Formula, Space group, System, Theory, Remark, Result, observed
SnGe4SiN8, F-43m, -, HSE06 hybrid DFT, -, computed widest gap near the Fermi level 3.256 eV; computed gap between filled and empty levels 3.256 eV, -
cinnabar-type HgSe, -, "Na substitutional on Hg, 1 out of 12", GGA-PBEsol, -, computed widest gap near the Fermi level 0.549 eV; computed gap between filled and empty levels 0.000 eV, undoped HgSe (F-43m): band gap = 0.0 eV (zero-gap material)
K3H2F, I4/mmm, -, AM05, -, computed widest gap near the Fermi level 3.911 eV; computed gap between filled and empty levels 3.911 eV, -
tetragonal SrHfO3, I4/mcm, "Rh substitutional on Hf, 1 out of 6", DD-r2SCANH, "doubtful: the run may have ended in a false, metastable or unconverged electronic or spin state", computed widest gap near the Fermi level 1.590 eV; computed gap between filled and empty levels 0.000 eV; largest spin moment on one atom 0.663 μB, "undoped SrHfO3 (cubic perovskite, Pm-3m): band gap = 6.1 eV"
CsGdZnTe3, Cmcm, "P substitutional on Te (4-fold site), 1 out of 18", PBE0, -, computed widest gap near the Fermi level 1.682 eV; net spin moment of the cell 41 μB; largest spin moment on one atom 6.878 μB, "undoped CsGdZnTe3 (orthorhombic, Cmcm): band gap = 2.12 eV (approximate)"
CaCuPtO4, Imma, "Ag substituting for Cu, 1 in 4", HSE06 hybrid DFT, "doubtful: the moment doesn't fit the electron count, so bands are partly filled on this k-mesh", computed widest gap near the Fermi level 1.794 eV; computed gap between filled and empty levels 0.000 eV; net spin moment of the cell 3 μB; largest spin moment on one atom 0.719 μB, -
CsCaP, P4/nmm, "neutral interstitial P, supercell of 48 atoms", HSE06 hybrid DFT, -, computed widest gap near the Fermi level 1.288 eV; computed gap between filled and empty levels 0.821 eV; net spin moment of the cell 1 μB; largest spin moment on one atom 0.200 μB, -
orthorhombic MgSiN2, Pna21, "Be substitutional on Si, 1 out of 8", GW (G0W0@r2SCAN), -, computed widest gap near the Fermi level 3.908 eV; computed gap between filled and empty levels 0.904 eV, "undoped MgSiN2 (wurtzite-type superstructure, orthorhombic, Pna21): band gap = 5.6 eV (powder, X-ray absorption and emission spectroscopy)"
TlSbSe2, P1, -, HISS, -, computed widest gap near the Fermi level 1.269 eV; computed gap between filled and empty levels 1.269 eV, "TlSbSe2 (monoclinic, P21): band gap = 0.82 eV (single crystal)"
In2CrAlO6, R3, "Hg substitutional on Al, 1 out of 4", HSE06 hybrid DFT, "doubtful: the run may have ended in a false, metastable or unconverged electronic or spin state", computed widest gap near the Fermi level 2.141 eV; computed gap between filled and empty levels 0.000 eV, -
W2MoSe2Te4, P-6m2, -, r2SCAN+rVV10, -, computed widest gap near the Fermi level 0.256 eV; computed gap between filled and empty levels 0.256 eV, -
Cs2SrCdCl6, Fm-3m, "neutral Cs monovacancy, supercell of 30 atoms", HSE06 hybrid DFT, -, computed widest gap near the Fermi level 5.463 eV; computed gap between filled and empty levels 0.000 eV; net spin moment of the cell 0.999 μB; largest spin moment on one atom 0.097 μB, -
Ga2AlB3As6, P1, -, PBEsol0, -, computed widest gap near the Fermi level 1.780 eV; computed gap between filled and empty levels 1.780 eV, -
MgCd2Zn3Te6, Pm, "neutral Te monovacancy (site 4 of 6), supercell of 24 atoms", DD-r2SCANH, -, computed widest gap near the Fermi level 2.069 eV; computed gap between filled and empty levels 2.069 eV, -
SnGe4S2Te3, Cm, -, r2SCAN meta-GGA, -, computed widest gap near the Fermi level 0.420 eV; computed gap between filled and empty levels 0.420 eV, -
M'-YTaO4, P2/c, "Se substitutional on O (4-fold site), 12.5% Se doping", DD-r2SCANH, -, computed widest gap near the Fermi level 5.080 eV; computed gap between filled and empty levels 5.080 eV, "YTaO4 (P2/c): optical gap = 5.1 eV (at an unstated temperature, from absorption and luminescence, on a powder)"
Na3InP2, P21/c, "Sn substituting for In (site 1 of 2), 1 in 8", HSE06 hybrid DFT, -, computed widest gap near the Fermi level 1.139 eV; computed gap between filled and empty levels 0.000 eV, "undoped Na3InP2 (P21/c): band gap = 1.37 eV (powder, UV-Vis reflectance)"
CaMg5P4, P-3m1, "neutral Mg monovacancy (site 1 of 3), supercell of 40 atoms", GGA-PBEsol, -, computed widest gap near the Fermi level 1.135 eV; computed gap between filled and empty levels 0.000 eV, -
Y2InAlN4, Pm, "Pb substitutional on Al, 1 out of 4", HSE06 hybrid DFT, -, computed widest gap near the Fermi level 0.562 eV; computed gap between filled and empty levels 0.369 eV; net spin moment of the cell 1 μB; largest spin moment on one atom 0.264 μB, -
Li3TaO4, I-43m, "neutral Li monovacancy, supercell of 32 atoms", DFT-LDA, -, computed widest gap near the Fermi level 4.203 eV; computed gap between filled and empty levels 0.000 eV, "undoped Li3TaO4 (alloy, Fm-3m): band gap = 4.65 eV"
delafossite AgGaO2, R-3m, -, HSE06 hybrid DFT, -, computed widest gap near the Fermi level 2.042 eV; computed gap between filled and empty levels 2.042 eV, "band gap = 2.38 eV (α, delafossite)"
KIO3, R3, "N substitutional on O (site 2 of 4), 1 out of 24", HSE06 hybrid DFT, doubtful, computed widest gap near the Fermi level 2.326 eV, "undoped KIO3 (P1): optical gap = 4.02 eV (single crystal, 298 K, optical absorption edge)"
FrLiHgSe2, I-4m2, "S substitutional on Se, 1 out of 10", HSE12s, -, computed widest gap near the Fermi level 1.690 eV; computed gap between filled and empty levels 1.690 eV, -
In3AlP2Sb2, Pm, "Cd substitutional on In (site 3 of 3), 1 out of 12", HSE06 hybrid DFT, -, computed widest gap near the Fermi level 0.276 eV; computed gap between filled and empty levels 0.000 eV, -